Simulation summary

At the GGA-PBE level, orthorhombic BTO shows a maximum distance from Ti to its first-shell neighbors of 2.003 angstrom.

In the lab, unstrained YBaCuFeO5 (P4mm) shows a = 3.871, c = 7.663 Å (powder XRD). At the GGA-PBE level, tetragonal YBaCuFeO5 [P4mm] (biaxial ε_∥ = -1%, (001) plane) shows an a-axis length of 3.856 angstrom, a cell length c of 7.920 angstrom, a D_calc of 6.003 g/cm3, an average nearest-neighbour interatomic distance of 2.070 angstrom, a min. Ba–1NN distance of 2.773 angstrom and a maximum distance from Ba to its first-shell neighbors of 2.946 angstrom.

At the PET-MAD-S 1.6 (machine-learned potential) level, Mn2FeNi [P4/mmm] (+1.5% biaxial strain in the (100) plane, other dimensions held) shows a strain energy per atom of 8.235 meV/atom and an avg. in-plane stress (+ = tension) of 8.326 GPa.

At the GGA-PBEsol level, orthorhombic SiGe7 [Amm2] shows a volume of 23 Å³ per atom.